DFT results

* monoclinic InSe: rev-vdW-DF2 ΔHf -0.48 eV per atom; vs observed: InSe (phase not stated): formation enthalpy -118 kJ/mol (powder, 298.15 K, uncertainty 13 kJ/mol, auxiliary data not documented, oxygen combustion calorimetry)
* zinc-blende ZnS (F-43m): PBEsol, harmonic minimum PBEsol ω_opt at Γ (< 0 if imaginary) 279 1/cm, PBEsol maximum zone-center phonon frequency without the nonanalytic term 279 1/cm, lowest phonon frequency at cell-doubling q-points (PBEsol, negative if imaginary) 70 1/cm, largest imaginary phonon frequency from PBEsol (shown as negative, 0 if none) 0 1/cm, PBEsol highest phonon frequency ω_max 339 1/cm, average phonon wavenumber in GGA-PBEsol 214 1/cm; vs observed: highest zone-centre phonon 278 cm⁻¹ (at 16 K, by Raman scattering)
* CsNaSn2P2 (P-3m1): optB88-vdW density 4.25 g/cc, DOS at EF 0.00 per eV per atom
* Cs₂KLaF₆ (Fm3̄m): r²SCAN, of the electrons alone, at long wavelengths refractive index (RI) 1.459, Δn 0.000
* Hg₂AuSbF₆ (P3̄1m): r²SCAN+rVV10 energy width ΔE of the transparent range above the lowest plasmon resonance 0.00 eV, width of the photon-energy interval showing hyperbolic behaviour 2.66 eV, C* (CIE L*C*h) 14, color coordinate L* 82, redness (a*) 1, CIE b* 14
* Ti₂MnB₂ (P4/mbm): r2SCAN meta-GGA electrical resistivity of a square nanowire 8 nm wide at 300 K (r2SCAN) 21.7 μΩ-cm
* NaLiMnSe2 (P3m1): r2SCAN meta-GGA largest atomic magnetic moment 4.24 μB, saturation magnetization 0.00 T, energy by which FM order is favored over the best competing order -68 meV per magnetic atom
* NaSCN (Pca2₁): DFT (PBEsol) cell volume per atom 17.9 Å^3/atom; vs observed: NaSCN (Pnma): volume 19.36 Å³/atom (diffraction)